[DFT (PBEsol)] Ni6PtCo (space group P4/mmm): density = 11.39 g/cm3, mean distance to the closest neighbouring atom = 2.455 Å, lattice parameter a = 3.542 Å, c-axis length = 7.041 Å, mean Co-site bond distance (CN = 12) = 2.460 Å
[r2SCAN+D3(BJ)-ATM] carbon dioxide phase V: static k value = 6.1; vs experiment: CO2 (Pa-3): static permittivity 2.12 (polycrystal, 96% dense, time-domain reflectometry)
[MACE-MPA-0+D3(BJ) (machine-learned potential)] sodium indate (space group R-3m), constrained to the AgInO2 lattice: elastic constant C11 = 156.1 GPa, elastic constant C12 = 60.74 GPa, elastic constant C13 = 46.57 GPa, elastic constant C33 = 247.0 GPa, elastic constant C44 = -33.70 GPa
[DFT (PBEsol)] AlGa2InS6 (space group R3): formation enthalpy = -0.69 eV atom⁻¹
[r2SCAN+rVV10] ordered In0.6Sc0.4N (space group R-3m): electron effective mass m* = 0.19 m_0
[mBJ] Ba2LaTaO6 (space group Pmm2), at 2 GPa: calculated minimum direct band gap = 4.172 eV
[WC] Zr2HfS6, ultrathin sheet, uniaxially strained in-plane by +3%, normal to a shortest lattice vector: calculated VBM–CBM gap = 1.06 eV
[PET-MAD-S 1.6+D3(BJ) (machine-learned potential)] Sb2S3 (space group R-3m) (remark: without LO-TO splitting): highest optical phonon frequency at Γ = 293 1/cm
[SevenNet-l3i5 (machine-learned potential)] Ga3AlIn4P6As2 (space group Pm): average volume per atom = 24.4 Å^3/atom
[PET-MAD-S 1.6 (machine-learned potential)] HfTa2C3 (space group Cmmm): average volume per atom = 11.5 Å^3/atom
[rev-vdW-DF2] NiBrI (space group R3m): average volume per atom = 25.5 Å^3/atom
[HSE06@PBE] zinc chloride, ultrathin sheet, -2% equibiaxial in-plane strain: electron affinity = 2.77 eV